Simulation summary

PBE+D3(BJ) predicts that TaSTe (No. 187) has an atomic volume of 22 A^3/atom.
MACE-MPA-0 (machine-learned potential) predicts that Sr3CdPtO6 (No. 167) has an atomic volume of 15 A^3/atom. As measured, Sr3CdPtO6 (R-3c) has a volume of 14.14 Å³/atom (293 K, diffraction).
DFT (PBEsol) gives Ag3Bi (No. 221) an atomic volume of 20 A^3/atom.
DFT (r2SCAN) predicts that wurtzite ZnS (P63mc) (started as wurtzite) has an atomic volume of 20 A^3/atom. In experiments on ZnS (P63mc), the volume is 19.81 Å³/atom (diffraction).
CHGNet 0.3.0 (machine-learned potential) gives AuAsSSe (No. 38) (P = 1 GPa) an atomic volume of 20 A^3/atom.
PET-MAD-S 1.6 (machine-learned potential) gives BiO2 (No. 225) an atomic volume of 14 A^3/atom. As measured, BiO2 (P21/m) has a volume of 23.80 Å³/atom (298 K, diffraction).
DFT-LDA predicts that GeSi5N8 (No. 6) (-0.75% isotropic strain within the (100) plane) has an atomic volume of 11 A^3/atom.
PBE+U gives Li4Sc3Mn3O12 (No. 22) an atomic volume of 11 A^3/atom.